DFT results

Ti6GaPb (P-6m2), +1% uniaxial strain along [11-20] by PBE (remark: doubtful) => density of states within about 0.2 eV of the Fermi energy 0.891 states/eV per atom
Sr2Mn2O5 (Pbam), -1.5% biaxial strain in the (010) plane by PBEsol (remark: not the ground state) => average volume per atom 12.3 A^3/atom; vs expt.: unstrained Sr2Mn2O5 (Pbam): volume = 12.58 Å³/atom (diffraction)
Cu2ZnPbS4 (I-4) by r2SCAN+D3(BJ) (remark: doubtful) => density of states within about 0.2 eV of the Fermi energy 0.212 states/eV per atom
ordered In0.375Ga0.375Al0.25N (Cm) by PBE => calculated energy gap 0.77 eV
AuCrO2 (R-3m) by PBE0 (remark: not the ground state) => calculated energy gap 2.87 eV
beta-Hf by PBEsol => density of states within about 0.2 eV of the Fermi energy 1.803 states/eV per atom, mean Fermi velocity ⟨v_F⟩ 4.015 10⁵ m/s
Mo3Al5 (P4/mmm) by PBE => lattice constant a 3.827 Å, cell length c 8.372 Å, crystal density 5.725 g/cc, mean nearest-neighbor separation 2.706 Å
ilmenite-type LiTaO3, +5.4% shear strain between [11-20] and [0001] by GW (G0W0@PBEsol) => calculated minimum direct band gap 6.418 eV; vs expt.: unstrained LiTaO3 (R3c): smallest direct gap = 4.9 eV (298 K)
CaH12O6Br2 (P321), +1% uniaxial strain along [0001] by vdW-DF-cx => average volume per atom 10.2 A^3/atom; vs expt.: unstrained CaH12O6Br2 (P321): volume = 11.04 Å³/atom (diffraction)
Na3LiCl3I (R3m), -1% biaxial strain in the (0001) plane by LDA => strain-induced change in total energy 0.694 meV/atom, average in-plane normal stress (+ tensile, − compressive) -0.521 GPa
MnFe2Ni9 (P-3m1), +3% biaxial strain in the (0001) plane by PBEsol => (0001) out-of-plane strain -1.672 %
SbI3 (P-31m) by HSE06 => calculated energy gap 2.29 eV; vs expt.: SbI3 (R-3): band gap = 2.1 eV (single crystal, 295 K, optical absorption)
ordered InSb0.25P0.75 (P-43m) by PBEsol => VRH shear modulus G 27.48 GPa, isotropic Young's modulus in the Voigt–Reuss–Hill (VRH) scheme 71.34 GPa, elastic constant C11 83.37 GPa, elastic constant C12 46.59 GPa, elastic constant C44 35.98 GPa, Poisson's ratio ν_H in the Hill approximation 0.298
CdGeO3 (R-3c) by PBEsol => orientationally averaged effective hole mass (harmonic average) 1.909 mₑ, VRH shear modulus G 93.16 GPa, isotropic Young's modulus in the Voigt–Reuss–Hill (VRH) scheme 241.6 GPa, elastic constant C11 362.6 GPa, elastic constant C12 157.1 GPa
TaNbCN (P4/mmm), +2.4% biaxial strain in the (001) plane by r2SCAN => lattice constant a 3.212 Å, cell length c 4.412 Å, crystal density 10.94 g/cc, mean nearest-neighbor separation 2.206 Å, smallest first-neighbour distance of niobium 2.206 Å, maximum first-shell Nb–neighbour separation r_max 2.271 Å
TaHfSi2 (Pmmn) by PET-OMAD-S (machine-learned potential) => ΔE_f -0.43 eV atom⁻¹
TaVP2 (Imm2) by SCAN (remark: doubtful: it includes the strain energy of another functional's geometry) => ΔE_f -0.87 eV atom⁻¹
ordered GaP0.4As0.2Sb0.4 (Cm) by SevenNet-0 (machine-learned potential) => elastic-constant Debye temperature T_D 241.8 K
InSe, 2D sheet by PBE => calculated minimum direct band gap 1.438 eV
NbWTe3S, 2D sheet by PBEsol => density of states within about 0.2 eV of the Fermi energy 0.830 states/eV per atom
BaPb2As2O8 (P1), +1% biaxial strain in the (010) plane by PBEsol => lattice constant a 5.661 Å, b 5.746 Å, cell length c 7.692 Å, crystal density 6.888 g/cc, mean nearest-neighbor separation 1.887 Å, smallest first-neighbour distance of lead 2.311 Å
diamond-cubic Ge (Fd-3m) by SevenNet-l3i5 (machine-learned potential) => VRH shear modulus G 26.85 GPa, isotropic Young's modulus in the Voigt–Reuss–Hill (VRH) scheme 70.11 GPa, elastic constant C11 92.50 GPa, elastic constant C12 43.93 GPa, elastic constant C44 28.71 GPa, Poisson's ratio ν_H in the Hill approximation 0.306; vs expt.: shear modulus = 54.8 GPa, Young's modulus = 128 GPa, C11 = 128.8 GPa (300 K), C12 = 48.3 GPa (diamond, 300 K), C44 = 66.8 GPa (single crystal, 293 K, high purity), Poisson's ratio = 0.28
InNbO4 (Cmmm) by PBE => calculated minimum direct band gap 2.062 eV
VSnS4 (P-3m1) by PBE+D3(BJ) (remark: doubtful) => density of states within about 0.2 eV of the Fermi energy 0.302 states/eV per atom, spin polarization near the Fermi level 90.76 %